Simulation summary

Compound  Space group  System  Theory  Remark  Result  lab value
TiIn2AlO6 (titanium indium aluminum oxide)  R3, No. 146  -  GGA-PBEsol  -  D(E) averaged from about 0.2 eV below to about 0.2 eV above E_F 0.386 states/eV per atom; spin polarization ratio near the Fermi energy 79.26 %; highest spin magnetic moment among all atomic sites 0.530 μ_B  -
Hf3Co4Al intermetallic  R-3m, No. 166  in the Hf3Ru4Al lattice  PBEsol+DMFT  -  long-time d-shell moment in the paramagnet (maximum over sites) 0.680 μ_B; max. instantaneous d moment 1.542 μ_B; mass enhancement m*/m 2.127  -
Sn3As4 (tin arsenide)  P-43m, No. 215  at p = 2 GPa  HSE06 hybrid DFT  -  calculated bandgap 1.07 eV  -
double perovskite Ba2YSbO6  Fm-3m  -  G0W0+BSE  -  binding energy E_bind of the lowest momentum-direct exciton 0.683 eV; R(589 nm) 10.95 %; RI at 589 nm 1.989  -
Ti3MoN4 (titanium molybdenum nitride)  R-3m, No. 166  (0001)-plane biaxial strain: +3%, cell clamped out of plane  r2SCAN meta-GGA  -  mean nearest-neighbour (NN) spacing 2.158 Å; shortest Ti nearest-neighbour distance 2.140 Å; longest Ti bond length in the first coordination shell 2.172 Å  -
CoCu2SiSe4  Pmn21, No. 31  -  GGA-PBEsol  not the ground state  V/N 20.1 Å³/atom  -
YIr2GeP  I4mm  -  r2SCAN meta-GGA  -  V/N 16.5 Å³/atom  -
C9H5F3MoO3  P1, No. 1  at p = 8 GPa  HSE06+D3(BJ)  -  calculated direct gap E_g,dir 4.260 eV  -
PbGe3Se2Te2  Fmm2, No. 42  -  r2SCAN meta-GGA  -  electron effective mass 0.23 mₑ  -
YScCu2O4  P-3m1  -2.4% biaxial strain in the (0001) plane  r2SCAN meta-GGA  -  strain component in the direction normal to (0001) 1.444 %  -
Pb5S2SeTe2  I4mm  -  GGA-PBEsol  -  lowest optical phonon frequency at Γ (imaginary shown as negative) -49.04 cm⁻¹  -
MnFe2Al3  P4/mmm  -  HSE06 hybrid DFT  doubtful: it relaxed to a cell whose proportions differ from the given one's by over 8%  D(E) averaged from about 0.2 eV below to about 0.2 eV above E_F 0.304 states/eV per atom; spin polarization ratio near the Fermi energy -49.19 %; highest spin magnetic moment among all atomic sites 3.921 μ_B  -
trigonal BaSi2  -  +1.6% [11-20] uniaxial strain, lateral dimensions fixed  rSCAN  -  calculated bandgap 0.00 eV  unstrained BaSi2 (Pnma): band gap = 1.24 eV (diffuse reflectance)
LiCd2GaS4  I-4  +4.5% biaxial strain in the (001) plane  GLLB-SC  -  calculated direct gap E_g,dir 3.033 eV  -
La4Sn3  R-3  -  r2SCAN+SOC  -  ΔH_f -0.89 eV/atom  -
KLaRu2O6 (potassium lanthanum ruthenium oxide)  P4/mmm, No. 123  -  SevenNet-l3i5 (machine-learned potential)  -  V/N 12.7 Å³/atom  -
ZrV2C2 (zirconium vanadium carbide)  Immm, No. 71  -  LAK  doubtful: it includes the strain energy of another functional's geometry  ΔH_f -0.71 eV/atom  -
YLuN2 (yttrium lutetium nitride)  P-3m1, No. 164  biaxial ε_∥ = +2.4%, (0001) plane  HSE06 hybrid DFT  -  lattice constant a 3.493 Å; cell length c 16.54 Å; ρ 8.322 g cm⁻³; mean nearest-neighbour (NN) spacing 2.440 Å; shortest Y nearest-neighbour distance 2.453 Å; longest Y bond length in the first coordination shell 2.455 Å  -
MoV2S2Se4  P3m1, No. 156  -  HSE06 hybrid DFT  -  calculated bandgap 0.85 eV  -
ordered Ge1.5Si1.5C  Pm, No. 6  biaxial ε_∥ = +0.5%, (001) plane  r2SCAN meta-GGA  -  calculated bandgap 0.00 eV  -
MgTiF6 (magnesium titanium fluoride)  R-3, No. 148  -  HSE06 hybrid DFT  -  calculated direct gap E_g,dir 6.938 eV; Poisson's ratio from the Hill-averaged bulk and shear moduli 0.177; aggregate compressional wave velocity V_P 6.101 km/s; polycrystalline transverse sound velocity 3.821 km/s; Debye temperature derived from elastic moduli 517.0 K  -
TiSn2Te6 (titanium tin telluride)  R-3, No. 148  -  OFR2  -  D(E) averaged from about 0.2 eV below to about 0.2 eV above E_F 0.728 states/eV per atom  -
Zn5MgSeTe5  P3m1, No. 156  -  r2SCAN meta-GGA  -  V/N 28.2 Å³/atom  -
La3Co7Pd2 intermetallic  R-3m, No. 166  -  HSE06 hybrid DFT  doubtful  ΔH_f -0.29 eV/atom  -